Calculated properties

1. Rb2PdCuF6 (Fm-3m): DFT-PBEsol volume 14.3 Å³ per atom
2. Fr2CsI3Cl6 (#12): r²SCAN+D4 volume 36.2 Å³ per atom
3. WC-type NbN, -2% uniaxial strain along [11-20]: DFT-HSE06 volume 10.5 Å³ per atom [expt.: unstrained NbN (P-6m2): volume 10.44 Å³/atom (diffraction)]
4. EuGe2-type BaSi2, at 4 GPa: DFT-r2SCAN volume 23.9 Å³ per atom [expt.: BaSi2 (P-3m1) at ambient pressure: volume 25.20 Å³/atom (diffraction)]
5. BaAsF (Cmcm), +1% biaxial strain in the (001) plane: HSEsol+SOC volume 23.8 Å³ per atom
6. hexagonal CrSi2, -1.2% uniaxial strain along [0001]: PET-OMAD-S+D3(BJ) (machine-learned potential) volume 11.2 Å³ per atom [expt.: unstrained CrSi2 (P6422): volume 12.02 Å³/atom (diffraction)]
7. Li-Au-In compound Li2AuIn (#216): DFT-PBEsol volume 16.7 Å³ per atom [expt.: volume 16.90 Å³/atom (diffraction)]
8. Sr-Au-Sn compound SrAuSn3 (#107): PET-OMAD-S (machine-learned potential) volume 27.1 Å³ per atom
9. LaLuV2O8 (lanthanum lutetium vanadium oxide) (#119), +0.5% biaxial strain in the (001) plane: DFT-r2SCAN volume 14.1 Å³ per atom
10. SrH2PbO2BrCl (#8), +3% uniaxial strain along [100]: DFT-PBEsol volume 18.4 Å³ per atom
11. V2WSi6 (C222): optB88-vdW volume 13.3 Å³ per atom
12. Zn6ZrO8 (zinc zirconium oxide) (#225): optPBE-vdW volume 11.3 Å³ per atom
13. Mg-Sr-Pd-Ag compound MgSrPdAg (#160): SevenNet-0 (machine-learned potential) volume 25.1 Å³ per atom
14. Ga2Se2Te (#109), +1.5% biaxial strain in the (100) plane: DFT (LDA) volume 28.0 Å³ per atom [expt.: unstrained Ga2Se2Te (I41md): volume 28.26 Å³/atom (diffraction)]
15. Ca-La-Ru compound CaLa2Ru (#166): MS-PBEl volume 36.5 Å³ per atom
16. KLaO2 (R-3m), at 2.5 GPa: DFT-r2SCAN volume 17.9 Å³ per atom [expt.: KLaO2 (R-3m) at ambient pressure: volume 18.49 Å³/atom (diffraction)]